Experimentally, Sr3Fe2O4Cl2 (I4/mmm) has an ordered moment of 2.82 μB (for Fe). At the HSEsol level, Sr3Fe2O4Cl2 (space group I4/mmm) shows a highest spin moment of any atom of 3.687 μB.
At the AM05 level, CaLa2MnO6 (space group R-3) shows a highest spin moment of any atom of 2.690 μB.
At the DFT-PBEsol level, cubic ErZrCo2 (space group Fm-3m, no. 225) (+1.5% biaxial strain in the (110) plane) shows a highest spin moment of any atom of 2.603 μB and a half-trace of the in-plane stress tensor (compression negative) of 2.594 GPa.
According to PBEsol+SOC, RbCrS2O8 (space group P-3) has a highest spin moment of any atom of 2.770 μB and a max. abs. orbital moment on a single atom of 0.040 μB.
Experimentally, Sr3Fe3Si2NbO14 (P321) has an ordered moment of 3.87 μB (for Fe, 1.8 K, neutron powder diffraction). At the DD-RSH-CAM level, langasite-type Sr3Fe3Si2NbO14 (spins parallel) (remark: doubtful: differences from other cells or methods may come from unequal k-meshes, smearings or other settings) shows a highest spin moment of any atom of 4.395 μB.
At the DFT-r2SCAN level, V2CrGaO6 (space group R3) shows a highest spin moment of any atom of 2.715 μB and a median optical transition energy E_med of 2.987 eV.
According to DFT-PBEsol, cubic CuCr4AlSe8 (space group F-43m, no. 216) (-2% uniaxial strain along [110]) has a highest spin moment of any atom of 2.750 μB, an E_strained − E_unstrained of 2.420 meV per atom and a uniaxial tensile stress (negative in compression) of -1.853 GPa.
Experimentally, unstrained TlMnF3 (cubic perovskite, Pm-3m) has an ordered moment of 4.9 μB (for Mn, 4.2 K, neutron diffraction). At the LDA+U level, cubic TlMnF3 (space group Pm-3m, no. 221) (-1% uniaxial strain along [001]) shows a highest spin moment of any atom of 4.512 μB.